DFT results

Compound & Space group & lab value & Theory & Remark & Result \\
\hline
Sc$_2$SnS$_4$ & No. 10 & - & r2SCAN meta-GGA & - & theoretical least direct gap 0.98 eV \\
MoAs2Te2 & P3m1 & - & r2SCAN+rVV10 & - & theoretical least direct gap 1.09 eV \\
ordered Ba$_{0.5}$Ca$_{0.5}$H$_2$ & No. 62 & - & HSE06 hybrid DFT & - & theoretical least direct gap 2.99 eV \\
LuCuSe2 & P3m1 & - & r2SCAN meta-GGA & - & theoretical least direct gap 1.71 eV \\
CF & No. 164 & - & HSE06 hybrid DFT & - & theoretical least direct gap 4.69 eV \\
orthorhombic Sm$_2$TiO$_5$ & - & Sm2TiO5 (Pnma): optical gap = 4.7 eV (film, 298 K, oxidised Sm/TiO2 bilayer on quartz, Tauc plot) & HSE06 hybrid DFT & 4f levels left out & theoretical least direct gap 5.35 eV \\
MgAl$_3$SnN$_5$ & No. 20 & - & HSE06 hybrid DFT & - & theoretical least direct gap 3.61 eV \\
WO$_3$ & No. 122 & WO3 (P21/c): smallest direct gap = 3.5 eV (direct optical gap, photoelectrochemical), density = 7.16 g/cm³ (crystalline, approximate) & HSE06 hybrid DFT & - & theoretical least direct gap 4.68 eV; density 5.76 g/cm³; energy above competing phases 21 meV/atom \\
NaBa$_2$AlO$_4$ & No. 36 & - & HSE06 hybrid DFT & - & theoretical least direct gap 4.51 eV; theoretical band gap with spin-orbit coupling 4.41 eV \\
CaLaSnSbO$_7$ & No. 74 & - & HSE06 hybrid DFT & - & theoretical least direct gap 3.32 eV \\
WSeS & No. 160 & WSeS (alloy, P63/mmc): optical gap = 1.77 eV (1 layer, micro-photoluminescence peak) & HSE06 hybrid DFT & - & theoretical least direct gap 2.23 eV \\
Sr2Mn2O5 & Pbam & - & r2SCAN meta-GGA & - & theoretical least direct gap 1.64 eV \\
NiW$_4$S$_8$ & No. 186 & - & r2SCANh & - & theoretical least direct gap 1.59 eV; theoretical band gap with spin-orbit coupling 0.61 eV; density 7.81 g/cm³; energy above competing phases 55 meV/atom \\
Zn$_3$N$_2$ & No. 164 & Zn3N2 (cubic anti-bixbyite, Ia-3): optical gap = 1.31 eV (film, optical transmittance and reflectance) & HSE06 hybrid DFT & - & theoretical least direct gap 0.30 eV \\
spinel CdAl$_2$S$_4$ & No. 227 & CdAl2S4 (I-4): band gap = 3.82 eV (single crystal, 295 K, transmittance and reflectance) & HSE06 hybrid DFT & - & theoretical least direct gap 3.54 eV \\
Ca$_2$Al$_2$Hf$_2$O$_9$ & No. 60 & - & HSE06 hybrid DFT & - & theoretical least direct gap 6.84 eV \\
LiAlGeSe$_4$ & No. 82 & - & HSE06 hybrid DFT & - & theoretical least direct gap 3.15 eV; theoretical band gap with spin-orbit coupling 2.67 eV \\
Sr$_2$LaAl$_3$Sn$_2$O$_{12}$ & No. 142 & - & HSE06 hybrid DFT & - & theoretical least direct gap 5.39 eV; theoretical band gap with spin-orbit coupling 5.39 eV \\
BaSr$_2$Cu$_2$Sc$_2$O$_5$Te$_2$ & No. 139 & - & HSE06 hybrid DFT & - & theoretical least direct gap 2.75 eV; theoretical band gap with spin-orbit coupling 2.53 eV \\
Ba$_2$AlTaO$_6$ & No. 164 & - & HSE06 hybrid DFT & - & theoretical least direct gap 4.94 eV; theoretical band gap with spin-orbit coupling 4.92 eV \\
ZnS & No. 160 & ZnS (zinc blende, F-43m): band gap = 3.7 eV & HSE06 hybrid DFT & - & theoretical least direct gap 3.38 eV \\
In2HfTe4 & P-3m1 & - & HSE06 hybrid DFT & - & theoretical least direct gap 1.10 eV; theoretical band gap with spin-orbit coupling 0.20 eV \\
ordered YMg$_{0.5}$Cd$_{1.5}$AsSe$_2$ & No. 8 & - & r2SCAN+rVV10 & - & theoretical least direct gap 1.66 eV \\
AlSe & P63/mmc & - & HSE06 hybrid DFT & - & theoretical least direct gap 2.96 eV; theoretical band gap with spin-orbit coupling 1.79 eV \\